Crystal & Symmetry & Case & Functional & Remark & Result & experimental value \\
\hline
YNbO4 & P2/c & (010) surface, 10.8 Å film & HSE06 hybrid DFT & - & VBM depth below vacuum 8.10 eV & - \\
CdMg3O4 & Pm & neutral O monovacancy (site 3 of 4), 32-atom host supercell & DFT (PBEsol) & - & theoretical largest eigenvalue gap in the neighborhood of the Fermi level 1.849 eV; theoretical energy gap between occupied and unoccupied states 1.849 eV & - \\
KLaIrO4 & I4mm & - & DFT (PBEsol) & - & lattice parameter a 3.905 Å; c 12.51 Å & - \\
LaGaAl & - & (100) film, about 13 Å thick (on the ordered crystal's own axes) & DFT (PBE) & - & lattice parameter a 4.325 Å; lattice constant b 7.643 Å; mean nearest-neighbor separation 2.847 Å; vertical height h between the lowest and highest atoms 10.89 Å & - \\
4H-ZnS(11-20) slab & - & t_film = 7.6 Å & r2SCAN meta-GGA & - & electron affinity χ 3.20 eV & ZnS (zincblende, F-43m): electron affinity = 3.9 eV \\
WTe2 & - & Sb dopant on a W site in a sheet, on 1 of 12 sublattice sites & r2SCAN+rVV10 & - & max. atomic spin moment ms 0.117 μ_B & - \\
spinel MgIn2O4 & Fd-3m & neutral In monovacancy, 28-atom host supercell & DFT (PBE) & - & max. atomic spin moment ms 0.379 μ_B & - \\
W3MoSi8 & Cmmm & - & DFT (PBE) & - & lattice parameter a 4.563 Å; lattice constant b 7.866 Å; c 9.127 Å & - \\
PdPt2Co3O6(010) slab & C2/m & t_film = 12.7 Å & DFT-LDA & - & workfunction 4.76 eV & - \\
HfTi3N2 & Amm2 & - & r2SCAN meta-GGA & - & density of states N(E) averaged over approximately EF ± 0.2 eV 0.447 states/eV per atom & - \\
Pb4SSeTe2 & R3m & Al dopant on a Pb site (next to 3 Se and 3 Te), dopant: Al, 6.25% & DFT-LDA & - & lattice parameter a 4.352 Å; c 42.10 Å; doped-site bond distance d_avg, averaged over the 6 nearest neighbours 2.787 Å; ΔV/V (per-atom volumes) -1.772 % & - \\
rock-salt ZrN & - & C dopant on a N site, on 1 of 16 sublattice sites & DFT (PBE) & - & density of states N(E) averaged over approximately EF ± 0.4 eV 0.321 states/eV per atom & - \\
WMo3Se4Te4 & P3m1 & - & optB88-vdW & - & theoretical largest eigenvalue gap in the neighborhood of the Fermi level 0.373 eV; theoretical energy gap between occupied and unoccupied states 0.373 eV & - \\
Hf3N4 & I-43d & neutral Cu interstitial, 28-atom cell, N-rich & MACE-MPA-0 (machine-learned potential) & - & defect formation energy 1.54 eV & - \\
TiHfO4 & F-43m & Ga dopant on a Hf site, on 1 of 4 sublattice sites & PET-OMat-S+D3(BJ) (machine-learned potential) & - & substitution energy E_sub 6.75 eV & - \\
GaAl2As3 & C2/m & Be substituting for Al, 1 in 10 & DFT (PBEsol) & - & lattice parameter a 6.418 Å; lattice constant b 11.21 Å; c 3.715 Å; doped-site bond distance d_avg, averaged over the 6 nearest neighbours 2.505 Å; ΔV/V (per-atom volumes) -1.472 % & - \\
AuCu2Sn3 & C2/m & - & DFT (PBEsol) & - & atomic volume 19.7 A^3/atom & - \\
beta-PbO & Pbcm & - & HSEsol & - & theoretical Eg (direct) 3.039 eV & PbO (P4/nmm): smallest direct gap = 2.84 eV (300 K, optical absorption) \\
In2BAs3 & P3m1 & neutral As monovacancy (next to 1 B), 24-atom supercell, +3% in-plane biaxial strain, (0001)-oriented in the ordered crystal's frame, pure-element reservoirs & DFT (PBE) & - & defect formation energy 1.89 eV & - \\
PtPdTe4(001) slab & P21/c & t_film = 13.3 Å & DFT (PBE) & - & theoretical energy band gap 0.00 eV & - \\
lithium-intercalated graphite (LiC6) & - & - & r2SCAN meta-GGA & - & lattice parameter a 4.310 Å; c 3.655 Å & a = 4.32, c = 3.7 Å (in situ neutron powder diffraction) \\
CdSnAs2(11-20) slab & R-3m & t_film = 7.9 Å & WC & doubtful: it includes the strain energy of another functional's geometry & γ_surf 0.58 J/m^2 & - \\
In6P4SbAs & Pm & - & DFT (PBEsol) & - & average bond length from As to its 4 closest atoms 2.639 Å; average bond length from Sb to its 4 closest atoms 2.754 Å & - \\
In2Ga3AlSbAs5 & Cm & Cd dopant on an In site (next to 2 As and 2 Sb), on 1 of 6 sublattice sites & r2SCAN+D3(BJ)-ATM+SOC & doubtful: it includes the strain energy of another functional's geometry & substitution energy E_sub 0.28 eV & - \\
CoB(100) slab & Pnma & t_film = 12.7 Å & DFT (PBEsol) & doubtful & density of states N(E) averaged over approximately EF ± 0.2 eV 0.494 states/eV per atom & - \\
bcc Fe & - & - & DFT (PBEsol) & - & atomic volume 11.0 A^3/atom & volume = 11.77 Å³/atom (300 K, diffraction) \\
In4SnGeSi2O14 & Cm & - & SevenNet-l3i5 (machine-learned potential) & - & E_f -1.89 eV per atom & - \\
HfZr3Sn4Te16 & - & freestanding sheet & PET-OMat-S (machine-learned potential) & - & E_f -0.47 eV per atom & - \\
MnNiP & P-62m & neutral Ni monovacancy, 27-atom host supercell & DFT (PBEsol) & - & density of states N(E) averaged over approximately EF ± 0.4 eV 0.681 states/eV per atom; spin polarization near the Fermi level -42.33 %; total magnetization of the cell 20 μ_B; max. atomic spin moment ms 2.317 μ_B & - \\
Ga2PAs & Pmn21 & - & r2SCAN meta-GGA & - & theoretical Eg (direct) 1.680 eV & GaP0.5As0.5 (alloy, F-43m): smallest direct gap = 2.04 eV (polycrystal, 1e+17 carriers per cm³, 300 K, electroreflectance) \\
scheelite-type ZrGeO4(001) slab & - & t_film = 5.3 Å & PBE0@PBE & - & electron affinity χ 3.02 eV & - \\
Sc2Pt3Si2(010) slab & Pbam & t_film = 13.1 Å & PET-MAD-S 1.6 (machine-learned potential) & - & γ_surf 1.88 J/m^2 & - \\